First-principles data

With PBEsol, we obtain for Pt3Pd3GeSi2 (Amm2) a density of states within about 0.2 eV of the Fermi level of 0.198 states/eV per atom.

Calculations on CInNb<sub>2</sub> MAX phase with PBEsol yield a density of states within about 0.2 eV of the Fermi level of 0.436 states/eV per atom.

Calculations on TiNbCSi (R3m) with r²SCAN yield a density of states within about 0.2 eV of the Fermi level of 0.571 states/eV per atom and a mean Fermi velocity of 4.438 10⁵ m/s.

When Fe3Pt (Pm-3m) is measured, the ordered moment is 2.7 μB (for Fe). Calculations on L12-ordered Fe<sub>3</sub>Pt with PW91 yield a density of states within about 0.2 eV of the Fermi level of 1.133 states/eV per atom, a spin polarisation near the Fermi level of -58.02 % and a largest spin moment on one atom of 2.751 μB.

With PBEsol, we obtain for a two-dimensional (2D) nanosheet of MoNbS<sub>3</sub>Se (+0.5% biaxial strain in its plane) a density of states within about 0.2 eV of the Fermi level of 0.557 states/eV per atom, an energy relative to the unstrained cell of 0.552 meV/atom and a mean in-plane stress, positive in tension of 0.715 N/m.

With revPBE, we obtain for TaNbVN3 (P3m1) (+3.6% biaxial strain in the (0001) plane) (remark: doubtful) a density of states within about 0.2 eV of the Fermi level of 0.166 states/eV per atom.

With r²SCAN, we obtain for As<sub>2</sub>Ge<sub>2</sub>O<sub>2</sub>Zn<sub>3</sub> (I4/mmm, No. 139) a density of states within about 0.2 eV of the Fermi level of 0.060 states/eV per atom.

When Mn3Si (Fm-3m) is measured, the ordered moment is 0.19 μB (D0_3, for Mn, 4.2 K, B/D sites). With r²SCAN, we obtain for trimanganese silicide (Fm-3m, No. 225) a density of states within about 0.2 eV of the Fermi level of 0.425 states/eV per atom, a mean Fermi velocity of 3.021 10⁵ m/s, a spin polarisation near the Fermi level of -87.85 % and a largest spin moment on one atom of 1.657 μB.

Measurements on Fe0.5Ni0.5 (alloy, Fm-3m) find an ordered moment of 2.6 μB (for Fe, neutron diffraction and magnetometry). Calculations on L10 FeNi with PBEsol yield a density of states within about 0.2 eV of the Fermi level of 0.636 states/eV per atom, a mean Fermi velocity of 4.565 10⁵ m/s, a spin polarisation near the Fermi level of -31.71 %, a largest spin moment on one atom of 2.533 μB and an energy relative to the CuPt type structure of -65.75 meV/atom.

With PBE, we obtain for BaReO<sub>3</sub> (barium rhenium oxide) (Pm-3m, No. 221) a density of states within about 0.2 eV of the Fermi level of 0.607 states/eV per atom.

With PBE+D3(BJ), we obtain for Si4CGe3 (Amm2) (+0.8% uniaxial strain along [010]) (remark: doubtful) a density of states within about 0.2 eV of the Fermi level of 0.111 states/eV per atom.

Calculations on LiAg<sub>2</sub>H<sub>6</sub> (lithium silver hydride) (P321, No. 150) with LDA yield a density of states within about 0.2 eV of the Fermi level of 0.110 states/eV per atom.